DFT results

Br$_{3}$In in C2/m, No. 12 by PBE0 → volume 36.6 Å³ per atom [experiment: volume 30.33 Å³/atom (diffraction)]
Mo$_{3}$Ni$_{2}$O$_{8}$ in P6$_{3}$mc, No. 186 by r2SCAN → volume 10.8 Å³ per atom
Pt$_{5}$Se$_{4}$ in P2$_{1}$/c, No. 14 by optB88-vdW → volume 19.3 Å³ per atom [experiment: volume 18.35 Å³/atom (diffraction)]
zincblende AlP by r2SCANh → Debye temperature 572 K [experiment: Debye temperature 687 K (300 K)]
CdCl2-type Cl$_{2}$Mn by r2SCAN+U+rVV10 → lattice parameter a 3.692 Å, cell length c 17.426 Å [experiment: a = 3.686 Å (CdCl2 type)]
red bronze KMo$_{3}$O$_{9}$ by PBE0 → volume 14.3 Å³ per atom [experiment: volume 13.59 Å³/atom (diffraction)]
Hg$_{3}$K$_{2}$S$_{8}$Sn$_{2}$ in Aea2, No. 41 by PBE0 → formation energy -0.63 eV atom⁻¹
EuK$_{2}$Se$_{5}$Si in P2$_{1}$/c, No. 14 by PBE0 → spin contribution to the Eu magnetic moment 6.93 μB
natisite-type GeLi$_{2}$O$_{5}$Ti by r2SCAN → ion-clamped dielectric constant 3.49
α-Sr3(PO4)2 in R-3m by r2SCAN → volume 12.8 Å³ per atom [experiment: volume 12.76 Å³/atom (300 K, diffraction)]
Bi$_{2}$Ge$_{3}$O$_{9}$ in P6$_{3}$/m, No. 176 by rev-vdW-DF2 → lattice parameter a 6.999 Å, cell length c 9.994 Å [experiment: a = 7.006, c = 9.786 Å (diffraction)]
zincblende InSb by vdW-DF3-opt2 (remark: without LO-TO splitting) → maximum zone-center phonon frequency (no LO-TO splitting) 169 1/cm [experiment: highest zone-centre phonon 180 cm⁻¹ (zinc blende, Raman spectroscopy)]
CaP$_{2}$Zn$_{2}$ in P$\bar{3}$m1, No. 164 by r2SCAN+D4 → lattice parameter a 4.000 Å, cell length c 6.781 Å [experiment: a = 4.038, c = 6.836 Å (trigonal P-3m1 Zintl phase, powder X-ray diffraction refinement)]
CaNb2O6 in Pbcn by PBE+D3 (remark: of the electrons alone, at long wavelengths) → refractive index 2.17, birefringence 0.138 [experiment: refractive index 2.19 (fersmite, at 589 nm, greatest principal value, natural mineral, about 6 wt% rare-earth oxides and 2 wt% TiO2)]
H$_{2}$Mg$_{7}$O$_{16}$Si$_{4}$ in C2, No. 5 by HSE06 → theoretical minimum direct energy gap 6.43 eV
1T-TiSe2 in P-3m1 by OFR2 → theoretical bandgap energy 0.00 eV [experiment: band gap 0.08 eV (1T, normal state (1x1x1), 300 K, ARPES)]